[DFT (r2SCAN)] rhombohedral Zr2GaC (No. 166): resistivity ρ at 300 K = 22.7 μΩ-cm
[PBEsol+SOC] spinel MgV2O4 (Fd-3m), +1% biaxial strain in the (001) plane (remark: not the ground state): average DOS within approximately ±0.4 eV of the Fermi level = 0.638 states/eV per atom, maximum local spin moment = 1.749 μB, magnitude of the largest atomic orbital magnetic moment = 0.040 μB; vs lab value: MgV2O4 (Fd-3m): ordered moment 0.47 μB (for V, the component along c, at a low temperature, by neutron diffraction, on a single crystal)
[DFT-PBEsol] trigonal GaSc2In3N6 (No. 156) (remark: without LO-TO splitting): highest-frequency Γ mode without LO–TO splitting = 616 1/cm
[hybrid DFT (HSE06)] cubic Al4N3P (No. 215), under an applied pressure of 8 GPa: calculated E_gap = 0.52 eV
[DFT (r2SCAN)] tetragonal MgNb2Rh3 (No. 123): average DOS within approximately ±0.2 eV of the Fermi level = 0.866 states/eV per atom, Drude plasma energy ħω_p averaged over directions = 5.599 eV, in-plane Drude plasma frequency = 5.907 eV, c-axis Drude plasma frequency = 4.927 eV, (ρλ)_avg over directions = 8.290 10⁻¹⁶ Ω m², basal-plane ρλ = 7.378 10⁻¹⁶ Ω m²
[DFT-PBEsol] K2LiScI2Br4 (I4/m): E_form = -1.73 eV/atom
[DFT (LDA)] Hf6CuAg5 (Cmm2): average DOS within approximately ±0.4 eV of the Fermi level = 0.517 states/eV per atom
[r²SCAN+SOC] Ga3AlN2Sb2 (R3m): E_form = -0.13 eV/atom
[HSEsol] tetragonal GeSi7 (No. 115): calculated E_gap = 1.03 eV
[DFT-PBEsol] monoclinic LuCuSnS3 (No. 11): calculated smallest direct gap = 1.515 eV
[hybrid DFT (HSE06)] cubic ZrAgIn (No. 216): volume = 22.5 Å³/atom
[mBEEF] rhombohedral Zn2SeTe (No. 160): volume = 25.9 Å³/atom